Crystal & Space group & System & Theory & Remark & Result & measured \\
\hline
Na2InGaH4 & Amm2 & +2.4% uniaxial strain along [001], other dimensions held & GW (G0W0 from r2SCAN) & - & calculated smallest direct gap 1.966 eV & - \\
MgZn$_2$O$_3$ & I4/mmm & +1.5% biaxial strain in the (001) plane & DFT-PBEsol & - & volume 9.8 Å³/atom & - \\
YHSSe & P21/m & - & mTASK & doubtful & hole mass (harmonic mean over directions) 0.566 m_e & - \\
BiSbTe$_5$ & Cm & -2% uniaxial strain along [010] & GW (G0W0 from PBEsol) & - & calculated smallest direct gap 0.911 eV & - \\
ZnNbF6 & P312 & +2.4% biaxial strain in the (0001) plane & DFT-r2SCAN & - & lattice constant a 5.077 Å; lattice constant c 4.707 Å; density 4.303 g/cm³; mean distance to the nearest neighbour 1.994 Å; shortest distance from Nb to its first shell of neighbours 1.988 Å; longest distance from Nb to its first shell of neighbours 1.988 Å & - \\
Nb$_4$ZnSnC$_2$ & P$\bar{6}$m2 & - & rev-vdW-DF2 & - & density of states within about 0.2 eV of the Fermi level 0.493 states/eV per atom & - \\
Lu2BiSbO6 & R3 & +1% biaxial strain in the (0001) plane, other dimensions held & DFT-PBEsol & - & static dielectric constant 14.2 & - \\
NaBrF$_2$ & P6$_3$/mmc & - & PET-MAD-S 1.6+D3(BJ) (machine-learned potential) & - & volume 17.8 Å³/atom & - \\
Ta$_3$B$_4$ & Immm & - & HSE03 & - & calculated band gap 0.00 eV & - \\
Zr$_2$VFe$_3$ & R$\bar{3}$m & - & DFT-r2SCAN & doubtful & density of states within about 0.2 eV of the Fermi level 0.750 states/eV per atom; spin polarisation near the Fermi level 24.65 %; largest spin moment on one atom 2.446 μB & - \\
In4BiSb2Se & I-42m & +2% biaxial strain in the (100) plane & rev-vdW-DF2 & - & calculated band gap 0.00 eV & - \\
LaPtNiGa & R3m & - & DFT-PBEsol & - & lowest optical phonon at the zone centre (negative if imaginary) 84.80 cm⁻¹; resistivity from phonons at 300 K (in the basal plane) 18.78 μΩ cm; resistivity from phonons at 300 K (along c) 41.68 μΩ cm; electron-phonon coupling constant λ 0.515; electrons' mean free path at 300 K 5.597 nm & - \\
ScKTe$_2$ & R3m & - & SevenNet-0 (machine-learned potential) & - & elastic constant C44 0.85 GPa; Poisson's ratio (Hill average) 0.402 & - \\
Cu2Si & P-62m & - & DFT-PBEsol & - & volume 11.9 Å³/atom & - \\
WMoSiGe$_3$ & Cm & -1% uniaxial strain along [100] & DFT-HSE06 & - & density of states within about 0.2 eV of the Fermi level 0.066 states/eV per atom; energy relative to the unstrained cell 2.000 meV/atom; uniaxial stress, positive in tension -4.439 GPa & - \\
BaYF$_5$ & P4/mmm & -2.25% biaxial strain in the (001) plane, other dimensions held & BLYP & - & energy relative to the unstrained cell 11.01 meV/atom; mean in-plane stress, positive in tension -5.472 GPa & - \\
Mg2Pt3Si & R-3m & on the lattice of Mg2Ni3Si & SG4 & - & density of states within about 0.2 eV of the Fermi level 0.255 states/eV per atom & - \\
beta-vanadium pentoxide & - & +2.4% uniaxial strain along [100] & r2SCAN+D3(BJ) & - & volume 11.4 Å³/atom & unstrained V2O5 (Pmmn): volume 12.80 Å³/atom (292 K, diffraction) \\
Cd3PbSe4 & Pmmm & - & DFT-PBEsol & - & formation energy -0.48 eV/atom & - \\
HfPtPdCu & I$\bar{4}$m2 & +2.4% biaxial strain in the (001) plane, other dimensions held & DFT-r2SCAN & - & lowest optical phonon at the zone centre (negative if imaginary) 108.5 cm⁻¹ & - \\
Zr2InAl & P4/mmm & +1% biaxial strain in the (100) plane, other dimensions held & PET-MAD-S 1.6 (machine-learned potential) & - & lowest optical phonon at the zone centre (negative if imaginary) 94.84 cm⁻¹ & - \\
SnSi$_4$Ge$_3$C$_2$ & Imm2 & - & DFT-r2SCAN & - & density of states within about 0.4 eV of the Fermi level 0.128 states/eV per atom; highest zone-centre vibration of the computed cell 716.4 cm⁻¹; energy of mixing from SnSi4Ge5 and SnSi4C5 in the Imm2 structure 291.6 meV/atom & - \\
Li$_3$Cl$_2$At & Imm2 & +2.4% biaxial strain in the (001) plane, other dimensions held & rev-vdW-DF2 & - & energy relative to the unstrained cell 3.788 meV/atom; mean in-plane stress, positive in tension 1.016 GPa & - \\
Sc$_4$Ga$_3$Si$_5$ & Cm & - & DFT-PBEsol & - & density of states within about 0.4 eV of the Fermi level 0.473 states/eV per atom; shear modulus (Hill average) 58.72 GPa; Young's modulus (Hill average) 144.9 GPa; highest zone-centre vibration of the computed cell 350.1 cm⁻¹; Poisson's ratio (Hill average) 0.234; longitudinal speed of sound in a polycrystal 6.211 km/s & - \\